Simulation summary

With GW (G₀W₀@HSE06), we obtain for Ba3Mg2P4Sr (Cm) a calculated band gap of 1.8 eV. With PET-MAD-S 1.6 (machine-learned potential), we obtain for BaF6LiZn (P312) an elastic stiffness coefficient c44 of 28.06 GPa, a Poisson's ratio ν_H in the Hill approximation of 0.333, a polycrystalline P-wave velocity of 4.247 km s⁻¹, a polycrystalline shear wave velocity of 2.126 km s⁻¹ and a Debye temperature from elastic wave velocities of 290.5 K. With LAK, we obtain for C2N3Nb5 (P-6m2) an E_form of -0.9 eV/atom. Calculations on AtS (P-1) (in the unit cell of SeAt) with HSE06+D3(BJ) yield a calculated min. direct gap of 1.563 eV. Calculations on SrCoO6I (P312) with DFT-HSE06 yield a lattice parameter a of 4.999 angstrom, a lattice parameter c of 5.456 angstrom, a crystallographic density D_x of 5.196 g/cm3 and a mean nearest-neighbour (NN) spacing of 1.950 angstrom. With DFT-PBEsol, we obtain for BeSe3Te2Zn4 (Imm2) (uniaxial strain ∥ [010]: -1%) a volume of 23 Å³/atom. With mBEEF, we obtain for Rb2TeO4 (rubidium tellurate) (I4/mmm) an E_form of -1.6 eV/atom. With DFT (LDA), we obtain for H2HfSe (R3m) a bulk modulus K of 126 GPa. Calculations on InFeB2O6 (R-3) with DFT-PBEsol (remark: not the ground state) yield a hole effective mass m_h* harmonically averaged over directions of 2.082 mₑ, a Voigt–Reuss–Hill shear modulus of 79.91 GPa, a VRH Young's modulus of 207.9 GPa, an elastic stiffness coefficient c11 of 346.5 GPa, an elastic stiffness coefficient c12 of 142.5 GPa and an elastic stiffness coefficient c13 of 114.2 GPa. Calculations on SnC (Cm) with DFT-HSE06 yield an electronic DOS in a window of about ±0.4 eV centered on the Fermi energy of 0.115 states/eV per atom. With vdW-DF-cx, we obtain for fcc copper a volume of 11 Å³/atom. When it is measured, the volume is 11.81 Å³/atom (diffraction). Calculations on Al3IrNiPt (P4mm) with DFT-PBEsol yield a bulk modulus K of 206 GPa. With r2SCAN+rVV10, we obtain for RuPd3 (Pm-3m) an electronic DOS in a window of about ±0.2 eV centered on the Fermi energy of 1.433 states/eV per atom, a mean Fermi speed of 3.526 10⁵ m/s, a direction-averaged Drude plasma frequency of 7.570 eV and a direction-averaged resistivity scaling figure of merit (ρ_0λ) of 4.522 10⁻¹⁶ Ω m². With PET-OMAD-S (machine-learned potential), we obtain for Ta2CuCS2 (P3m1) a lowest optical-branch frequency at the BZ center (negative for an imaginary mode) of 75.46 cm-1. Calculations on Al2IrPt2 (P-3m1) (P = 10 GPa) with vdW-DF-cx yield a volume of 15 Å³/atom. Calculations on Hg2MgMnTe4 (P-4m2) with DFT-PBEsol (remark: not the ground state) yield a lowest optical-branch frequency at the BZ center (negative for an imaginary mode) of 21.86 cm-1.